| Formula | Space group | System | Theory | Remark | Result | observed |
|---|---|---|---|---|---|---|
| GeSc2Se2Te2 | R3m | +1% equibiaxial strain in (0001) | DFT (LDA) | - | computed bandgap 0.00 eV | - |
| Ba4Co6WO16 | I-4m2 | - | DFT-r2SCAN | - | maximum atom-resolved spin moment 2.800 μ_B | - |
| TiCu | P4/nmm | -1.5% biaxial strain in the (001) plane | DFT-PBE | - | mean atomic volume 14.3 Å^3/atom | unstrained TiCu (P4/nmm): volume 14.22 Å³/atom (diffraction) |
| PbAl2SnO6 | P-3m1 | on the lattice of PbAl2GeO6 | PBE+D3(BJ) | - | mean nearest-neighbour distance 1.926 Å; mean bond length between the Sn site and its 6 nearest neighbours 2.086 Å | - |
| half-Heusler NiTiSi | - | uniaxial [111] strain of +1.6% | DFT-PBEsol | - | strain energy per atom 2.646 meV atom⁻¹; σ (uniaxial, tension positive) 4.201 GPa | - |
| SnTiPb2O6 | P4/mmm | - | r2SCANh | - | computed Eg^dir 2.918 eV | - |
| ScBN2 | P4/mmm | - | MS2 | doubtful: it includes the strain energy of another functional's geometry | formation energy 0.09 eV/atom | - |
| W2Mo2S3Se5 | Pm | +2.4% biaxial strain in the (001) plane | GFN1-xTB (tight binding) | - | computed bandgap 1.01 eV | - |
| PbCsClI2 | Pmmm | - | PET-OMAD-S (machine-learned potential) | - | lowest ω_opt(Γ) (< 0 if imaginary) -39.75 cm⁻¹ | - |
| SnTiBa2O6 | Fm-3m | - | AM05 | - | computed Eg^dir 2.706 eV | - |
| Mo3WS5Se3 | Cm | +2.4% equibiaxial strain in (100) | PBE+D3(BJ) | - | d_max from W to its first coordination shell 2.548 Å; out-of-plane strain normal to (100) -0.831 % | - |
| TaC | P63mc | - | DFT-PBEsol | - | N(E) within ~0.4 eV of EF 0.373 states/eV per atom | - |
| PtVTe4 | P2/m | -2.4% equibiaxial strain in (001) | DFT-PBE | - | net magnetic moment μ 0.28 μ_B/atom | - |
| TiHfSrBaO6 | Pmm2 | -1.5% equibiaxial strain in (001) | DFT (LDA) | - | relative permittivity εr (electronic contribution, averaged over directions) 5.133; n∞ (orientational average) 2.266 | - |
| Sn3C2Ge | Cm | - | DFT (LDA) | - | computed bandgap 0.00 eV | - |
| wurtzite AlSb | P63mc | -2.4% biaxial strain in the (11-20) plane | DFT-PBE | - | computed Eg^dir 0.713 eV | unstrained AlSb (F-43m): smallest direct gap 2.22 eV (300 K, optical) |